Calculations on Sr$_{24}$Hf$_{5}$SiO$_{36}$ (P$\bar{3}$) with HSE06 yield a calculated energy gap of 5.0 eV.
Calculations on Nd5BiTe4 (Immm) with r²SCAN+rVV10 (remark: 4f levels left out) yield a calculated energy gap of 0.0 eV.
Calculations on K4SiO4 (P21/c) with HSE06 yield a calculated energy gap of 4.8 eV.
With HSE06, we obtain for Tl2Cu2Hf3Se8 (C2/m) a calculated energy gap of 1.3 eV.
With r2SCAN, we obtain for Zr4AsTe5 (R-3m) a calculated energy gap of 0.0 eV.
With HSE06, we obtain for Tl$_{2}$GeO$_{3}$ (Cmc2$_{1}$) a calculated energy gap of 3.3 eV.
Calculations on Cs$_{2}$CaF$_{4}$ (I4/mmm) with r2SCAN yield a calculated energy gap of 7.0 eV.
With HSEsol, we obtain for Cd4GeS6 (Cc) a calculated energy gap of 2.4 eV. Experimentally, it has a band gap of 2.52 eV.
Calculations on PbTi$_{3}$O$_{7}$ (P2$_{1}$/m) with HSE06 yield a calculated energy gap of 3.3 eV.
Calculations on SrGd$_{2}$BeO$_{5}$ (Pnma) with r2SCAN yield a calculated energy gap of 3.7 eV.
Calculations on Zr$_{14}$Al$_{28}$C$_{35}$N (R3) (without spin polarization) with r2SCAN yield a calculated energy gap of 0.0 eV.
Calculations on Zr$_{2}$I$_{3}$Cl$_{3}$ (Amm2) with HSE06 yield a calculated energy gap of 0.8 eV.
With HSE06, we obtain for TaNiTe$_{2}$ (Pmna) a calculated energy gap of 0.0 eV.
Calculations on Be$_{35}$CoSe$_{36}$ (P1) with HSE06 yield a calculated energy gap of 2.8 eV.
Calculations on HgInAlO$_{4}$ (Imma) with HSE06 yield a calculated energy gap of 2.0 eV.
With r2SCAN, we obtain for HfTa$_{3}$C$_{4}$ (Pm$\bar{3}$m) a calculated energy gap of 0.0 eV.
With r²SCAN+rVV10, we obtain for BiSb$_{3}$Se$_{6}$ (P2$_{1}$/m) a calculated energy gap of 1.1 eV.
Calculations on PdGa$_{24}$B$_{7}$N$_{32}$ (P1) with r2SCAN yield a calculated energy gap of 0.7 eV.
Calculations on Ga$_{2}$SnTe (I$\bar{4}$2d) with HSE06 yield a calculated energy gap of 0.7 eV.
Calculations on zircon-type NdVO$_{4}$ with HSE06 (remark: 4f levels left out) yield a calculated energy gap of 4.5 eV. Experimentally, it has an optical gap of 3.72 eV (at room temperature, by reflectance and optical absorption, on a single crystal).
With HSE06, we obtain for majindeite (Mg$_{2}$Mo$_{3}$O$_{8}$) a calculated energy gap of 3.0 eV.
With HSE06, we obtain for Cu$_{2}$InAlS$_{4}$ (I$\bar{4}$) a calculated energy gap of 2.1 eV.
Calculations on ZnBeSi$_{2}$N$_{4}$ (I$\bar{4}$) (start: r²SCAN) with GW (G₀W₀@r²SCAN) yield a calculated energy gap of 5.5 eV.
Calculations on Ba4InI3 (P2/c) with r²SCAN+rVV10 yield a calculated energy gap of 0.0 eV.
With HSE06, we obtain for LaGaO3 (Pm-3m) a calculated energy gap of 4.7 eV. When LaGaO3 (Pnma) is measured, the band gap is 4.4 eV.
Calculations on KH2AsO4 (Fdd2) with r²SCAN+rVV10 yield a calculated energy gap of 4.8 eV.
Calculations on ZnPSeS$_{2}$ (C2/m) with r2SCAN yield a calculated energy gap of 2.1 eV.
With r2SCAN, we obtain for Ag$_{8}$In$_{2}$Sn (C2/m) a calculated energy gap of 0.0 eV.
Calculations on LuSeBr (Pmmn) with DD-r²SCANH with spin-orbit coupling yield a calculated energy gap of 3.7 eV.
Calculations on Na$_{3}$VO$_{3}$S (R3c) with HSE06 yield a calculated energy gap of 4.4 eV.
With r²SCANh, we obtain for MgHgZn2Se4 (I-42m) a calculated energy gap of 2.0 eV.
Calculations on Al$_{2}$Te$_{5}$ (I4/m) with HSE06 yield a calculated energy gap of 1.8 eV.